First-principles data

Within optB88-vdW, CaZn2Ag2 (I4/mmm) is found to have a density of states within about 0.2 eV of the Fermi level of 0.433 states/eV per atom. V5RuSi2 (P-4m2) (in the unit cell of V5RuGe2) was studied in r²SCAN, where its mean distance to the nearest neighbour equals 2.419 Å and its mean distance from the Si site to its 12 nearest neighbours equals 2.640 Å. Within HSE, B2 RhAl (-3% isotropic strain within the (110) plane) is found to have a density of states within about 0.2 eV of the Fermi level of 0.171 states/eV per atom, a mean Fermi velocity of 7.836 10⁵ m/s, an energy relative to the unstrained cell of 34.47 meV/atom and a mean in-plane stress, positive in tension of -15.12 GPa. Within PET-MAD-S 1.6 (machine-learned potential), RaSrSeTe (R3m) is found to have a volume of 38.7 Å³/atom. ordered Mg0.25Cd0.25Zn0.5S (I-42m) (uniaxial strain ε = -1.5% along [110]) was studied in GGA-PBEsol (remark: without LO-TO splitting), where its highest zone-center phonon frequency equals 373 cm-1. CsAgSnCl6 (P312) (+4.5% shear strain between [11-20] and [1-100]) was studied in r²SCAN, where its theoretical smallest direct gap equals 2.284 eV. Within SevenNet-l3i5 (machine-learned potential), Ni5ZnAl2 (Cmmm) is found to have a lowest optical phonon at the zone centre (negative if imaginary) of 107.9 cm⁻¹. Within RPA@r2SCAN, TiRu (Cmmm) (remark: doubtful: it includes the strain energy of another functional's geometry) is found to have a formation energy of -0.37 eV/atom. As measured, TiRu (Pm-3m) has a formation enthalpy of -154 kJ/mol, or -0.798 eV per atom (by calorimetry). Within HSE, Cu3Au-type Ni3In is found to have a density of states within about 0.2 eV of the Fermi level of 0.331 states/eV per atom, a spin polarisation near the Fermi level of 1.86 % and a largest spin moment on one atom of 0.568 μB. Within PET-OMat-S (machine-learned potential), WTaGe2Si2 (Amm2) is found to have a formation energy of -0.18 eV/atom. Within r²SCAN, In3P2As (Imm2) (remark: without LO-TO splitting) is found to have a highest zone-center phonon frequency of 326 cm-1. Within HSE, TiNb5 (P-6m2) is found to have a formation energy of 0.17 eV/atom. beta-GaS (P63/mmc) (+1.5% uniaxial strain along [0001]) was studied in r2SCAN+D3(BJ), where its mean lattice thermal conductivity at 300 K equals 27.59 W/(m K), its lattice thermal conductivity across the c axis at 300 K equals 40.73 W/(m K), its lattice thermal conductivity along the c axis at 300 K equals 1.321 W/(m K) and its mean lattice thermal conductivity at 300 K with a single isotope of each element equals 29.82 W/(m K). In experiments on unstrained GaS (P63/mmc), the thermal conductivity is 10 W/(m K) (single crystal, in the basal plane, 295 K, steady-state heat flow). Within DD-r2SCANH, wurtzite CdS (uniaxial strain ε = +1% along [0001]) is found to have a theoretical smallest direct gap of 2.520 eV. When unstrained CdS (P63mc) is measured, the band gap is 2.4 eV (bulk). K5CuO4 (C2/m) was studied in r²SCAN, where its formation energy equals -1.09 eV/atom. CuZnHgBO4 (I-4) was studied in MACE-MPA-0 (machine-learned potential), where its volume equals 11.3 Å³/atom.